Computed values

orthorhombic ZrCrP [Pnma]
functional: PBE
volume per atom: 15.0 Å³ per atom

rhombohedral LiNbSe3 [R-3c]
functional: r²SCAN
volume per atom: 22.6 Å³ per atom

hexagonal NaZnCO3F [P-6m2], pressurized to 6 GPa
functional: LDA
calculated energy gap: 2.45 eV

orthorhombic LaPb2TaO6 [Pmm2]
functional: PBEsol
calculated energy gap: 1.76 eV

monoclinic TiSiO4 [C2], biaxial ε_∥ = -1%, (001) plane
functional: PBEsol
maximum distance from O to its first-shell neighbors: 1.802 angstrom
lattice strain Δd/d_0 of the (001) planes: -0.144 %

orthorhombic BeBrCl [Pbam], -3% [001] uniaxial strain
functional: LDA
calculated direct band gap: 5.312 eV

Pd3Al7 [Im-3m]
functional: PET-OMat-S (machine-learned potential)
bulk elastic modulus: 109 GPa

orthorhombic ordered SrZr0.5Ti0.5O3 [Amm2], initial symmetry: Cm (No. 8)
functional: PBE
volume per atom: 13.6 Å³ per atom

tetragonal InGa2P3 [I-4m2], biaxial ε_∥ = +1.5%, (110) plane
functional: PBEsol
strain energy: 3.434 meV atom⁻¹
mean in-plane normal stress in the tension-positive convention: 1.723 GPa

K2NiF4-type Sr2ZrO4
functional: optB88-vdW
remark: without LO-TO splitting
highest phonon wavenumber at q = 0 (without LO–TO splitting): 601 cm^-1

GaS, sheet, +1.2% biaxial strain in its plane
functional: LDA
electron affinity: 3.77 eV

orthorhombic SnO [Pmn21]
functional: r²SCAN
remark: doubtful: it includes the strain energy of another functional's geometry
ΔE_f: -1.27 eV per atom
expt.: SnO (P4/nmm): formation enthalpy = -68.4 kcal/mol, or -1.48 eV/atom (single crystal, 298 K)

orthorhombic ordered Cd0.75Hg0.25Se [Cmmm]
functional: vdW-DF-cx
remark: doubtful: it includes the strain energy of another functional's geometry
ΔE_f: -0.45 eV per atom

monoclinic ordered Zr0.5Ti0.5Si0.5Ge0.5 [Pm], pressurized to 12 GPa
functional: PBE
N(E) within ~0.2 eV of E_F: 0.471 states/eV per atom

rock-salt TiN [Fm-3m]
functional: LDA
volume per atom: 9.1 Å³ per atom
expt.: volume = 9.49 Å³/atom (diffraction)

WGeSi2O8 [C2/m], +1% uniaxial strain along [010], other dimensions held
functional: PET-OMat-S (machine-learned potential)
strain energy: 1.498 meV atom⁻¹
longitudinal stress in uniaxial tension (+) or compression (−): 5.069 GPa

HfO2 [P42/nmc], -1.5% uniaxial strain along [001]
functional: PET-OMAD-S (machine-learned potential)
strain energy: 2.185 meV atom⁻¹
longitudinal stress in uniaxial tension (+) or compression (−): -4.461 GPa

ThIrCd [P-62m]
functional: PBEsol
N(E) within ~0.2 eV of E_F: 0.734 states/eV per atom

stannite-type Cu2ZnSnSe4, biaxial ε_∥ = -0.8%, (001) plane
functional: HSE06
calculated direct band gap: 0.615 eV
expt.: unstrained Cu2ZnSnSe4 (kesterite, I-4): band gap = 1.0 eV (approximate value)

In2Ga5As7 [Cm], Cm order with 38% unlike pairs
functional: PBE
ΔE_f: -0.31 eV per atom

rhombohedral GaLaO3, biaxially strained by +2.4% in the (0001) plane, cell otherwise fixed
functional: PET-MAD-S 1.6+D3(BJ) (machine-learned potential)
strain energy: 17.58 meV atom⁻¹
mean in-plane normal stress in the tension-positive convention: 9.578 GPa

rhombohedral PbBi2SnO6 [R3], biaxial ε_∥ = +2%, (10-10) plane
functional: RPBE
calculated energy gap: 2.15 eV

tetragonal ordered Hf0.75Ti0.25O2 [P4/mmm]
functional: revPBE
calculated energy gap: 1.39 eV

trigonal Se [P3121]
functional: LDA
remark: doubtful: it relaxed to a cell whose proportions differ from the given one's by over 8%
lowest ω_opt(Γ) (< 0 if imaginary): 137.9 cm^-1